Calculated properties

With BEEF-vdW, we obtain for inverse spinel NiFe2O4 (Imma) a spin moment of Ni of 1.44 μB and a spin moment of Fe of 3.64 μB. As measured, NiFe2O4 (Fd-3m) has an ordered moment of 2.22 μB (for Ni, octahedral site, neutron diffraction) and an ordered moment of 4.73 μB (for Fe, octahedral site, neutron diffraction).

Calculations on Ni3P (I-4) with PBE+D3 yield a spin moment of Ni of 0.00 μB.

With BLYP, we obtain for L21 Ni2TiIn a spin moment of Ni of 0.00 μB and a spin moment of Ti of 0.00 μB.

With PBE+D3, we obtain for perovskite KNiF3 (Pm-3m) a spin moment of Ni of 1.55 μB. In experiments on it, the ordered moment is 1.9 μB (perovskite, for Ni, neutron diffraction).

Calculations on trirutile-type NiTa2O6 with optB86b-vdW yield a spin moment of Ni of 1.53 μB. Measurements on it find an ordered moment of 1.6 μB (for Ni, 1.5 K, neutron powder diffraction).

Calculations on CaCu5-type LaNi5 (P6/mmm) with revTPSS yield a spin moment of Ni of 0.39 μB.

Calculations on Ni1 P1 S3 (C2/m, No. 12) with PBE+U yield a spin moment of Ni of 1.57 μB. In the lab, Ni1 P1 S3 (C2/m) shows an ordered moment of 1.05 μB (monoclinic layered honeycomb, for Ni, quoted from earlier experiment).

With RPBE, we obtain for Heusler Ni2ZrAl a spin moment of Ni of 0.00 μB.

Calculations on C16 Zr2Ni (I4/mcm) with MS2 yield a spin moment of Ni of 0.00 μB.

Calculations on Nd3Ni13B2 (P6/mmm) with vdW-DF2 (remark: 4f moments left out) yield a spin moment of Ni of 0.26 μB.

Calculations on wolframite-type NiWO4 with vdW-DF2 yield a spin moment of Ni of 1.54 μB. In the lab, NiWO4 (P2/c) shows an ordered moment of 2.25 μB (single crystal, for Ni, single-crystal neutron diffraction).

Calculations on millerite (NiS) with RPBE yield a spin moment of Ni of 0.00 μB. As measured, NiS (phase not stated) has an ordered moment of 1.7 μB (for Ni, antiferromagnetic phase, absolute moment).

With PBE+U, we obtain for La4 Ni3 O10 (Cmce, No. 64) a spin moment of Ni of 1.52 μB.

With revPBE+D3, we obtain for polydymite (Ni3S4) (remark: D3 may have made this false) a spin moment of Ni of 0.00 μB.

With PBE+D3, we obtain for Ba3NiSb2O9 (P63mc) a spin moment of Ni of 1.46 μB.

With HSE06+D3, we obtain for L21 Ni2VGa a spin moment of Ni of 0.89 μB and a spin moment of V of 1.97 μB.